Calculated properties

Q: What does hybrid DFT (HSE06) give for Co2SbAsS2 (P21) (uniaxial strain ε = +3% along [001])?
A: The calculated band-gap energy is 1.4 eV.

Task: estimate the hybrid DFT (HSE06) result for RhTiLiGe (F-43m).
Answer: calculated band-gap energy 1.9 eV

Q: What does MS2 give for AlGa2P2Sb (P3m1) (external pressure of 3 GPa)?
A: The calculated band-gap energy is 0.3 eV.

Task: estimate the revM06 result for In5As4Sb (I-4) (+1.2% shear strain between [001] and [110]) (remark: doubtful: the step to a band edge, which was taken from another method's bands, may not hold here).
Answer: calculated band-gap energy 1.5 eV

Task: estimate the HISS result for ZnIr2Y (R3m) (in the YCo2Zn lattice) (remark: doubtful: it relaxed to a cell whose proportions differ from the given one's by over 8%).
Answer: calculated band-gap energy 0.0 eV

Q: What does DD-PBE0 give for AlB3N4 (Pm) (uniaxial strain ε = -0.5% along [001])?
A: The calculated band-gap energy is 4.5 eV.

Task: estimate the PBE0 result for Al2Ga2Te3S3 (Cm).
Answer: calculated band-gap energy 2.4 eV

Q: What does PBEsol+DMFT give for MgCo2Al3 (P4/mmm) (on the lattice of MgRu2Al3)?
A: The calculated band-gap energy is 0.0 eV.

Q: What does hybrid DFT (HSE06) give for AlPd5 (P4/mmm)?
A: The calculated band-gap energy is 0.0 eV.

Q: What does TASK give for Cs2CaI4 (I4/mmm)?
A: The calculated band-gap energy is 5.3 eV.

Q: What does DFT (r2SCAN) give for PtCuPd4Fe2 (Cmmm) (external pressure of 8 GPa)?
A: The calculated band-gap energy is 0.0 eV.

Task: estimate the vdW-DF-C09 result for TaIrSi (F-43m) (-4.5% uniaxial strain along [111], other dimensions held).
Answer: calculated band-gap energy 0.6 eV

Task: estimate the PBEsol+DMFT result for ordered Zr0.5Ti0.5N (Pmmn).
Answer: calculated band-gap energy 0.0 eV

Task: estimate the SOGGA11-X result for HfSnS4 (I-4).
Answer: calculated band-gap energy 4.4 eV

Task: estimate the r²SCAN+SOC result for Al3WTi2 (Cmmm).
Answer: calculated band-gap energy 0.0 eV

Q: What does HISS give for SnAlMn (I4mm)?
A: The calculated band-gap energy is 1.9 eV.

Task: estimate the evGW@r²SCAN result for elemental selenium (Se) (C2221).
Answer: calculated band-gap energy 2.7 eV
In experiments on Se (P3121), the band gap is 1.8 eV (298 K).

Q: What does BEEF-vdW give for Sn4CuPd2 (R-3m) (external pressure of 2 GPa)?
A: The calculated band-gap energy is 0.0 eV.

Q: What does DFT (r2SCAN) give for Nb3Mo5 (P4/mmm)?
A: The calculated band-gap energy is 0.0 eV.

Q: What does DFT (LDA) give for chalcopyrite magnesium silicon nitride?
A: The calculated band-gap energy is 3.4 eV.
Experiment gives MgSiN2 (wurtzite-type superstructure, orthorhombic, Pna21) a band gap of 5.6 eV (powder, X-ray absorption and emission spectroscopy).

Q: What does TPSSh give for InGaSTe2 (Cc)?
A: The calculated band-gap energy is 2.0 eV.

Task: estimate the DFT (r2SCAN) result for In5CuBa (P4/mmm).
Answer: calculated band-gap energy 0.0 eV

Q: What does hybrid DFT (HSE06) give for SnSeTe (P-3m1) (under biaxial strain of +1.5% in the (0001) plane)?
A: The calculated band-gap energy is 0.0 eV.

Task: estimate the hybrid DFT (HSE06) result for AlIrHfMg (F-43m).
Answer: calculated band-gap energy 1.5 eV

Task: estimate the GW (G0W0 from r²SCAN) result for Na2H2Cl3F (Pm).
Answer: calculated band-gap energy 8.4 eV

Task: estimate the revPBE0 result for Zn3Mg2S3Te2 (R3m) (in the Cd2Zn3S3Te2 lattice).
Answer: calculated band-gap energy 1.9 eV

Task: estimate the hybrid DFT (HSE06) result for Sr2CuSi (R3m).
Answer: calculated band-gap energy 0.0 eV

Q: What does hybrid DFT (HSE06) give for Mn2SnO4 (Cmmm)?
A: The calculated band-gap energy is 2.8 eV.

Q: What does RS-DDH give for ordered Mg0.25Cd0.75Te (P3m1) (uniaxial [1-100] strain of +2%, laterally clamped)?
A: The calculated band-gap energy is 1.8 eV.

Task: estimate the evGW0@PBEsol result for GaRbO2 (I-42d).
Answer: calculated band-gap energy 5.5 eV

Q: What does rSCAN give for ordered Na1.5Li0.5Te (P-4m2)?
A: The calculated band-gap energy is 2.7 eV.

Task: estimate the r²SCAN+D3(BJ)-ATM result for NbZr2N (P63/mmc).
Answer: calculated band-gap energy 0.0 eV